How well do first-principles methods describe tetragonal Mn2As?

Lattice constant a
- calculated, PBE: 3.609 Å
- lab: 3.769 Å (Cu2Sb type)
- lab: 3.77 Å (C38 type)
- lab: 3.78 Å (tetragonal, powder, 298 K, x-ray diffraction)
- lab: 3.76 Å (Cu2Sb type)

Volume
- calculated, PBE: 13.75 Å³/atom
- calculated, SevenNet-l3i5 (machine-learned potential): 13.79 Å³/atom
- lab: 14.86 Å³/atom (diffraction)

Lattice constant c
- calculated, PBE: 6.32 Å
- lab: 6.278 Å (Cu2Sb type)
- lab: 6.25 Å (Cu2Sb type)
- lab: 6.28 Å (C38 type)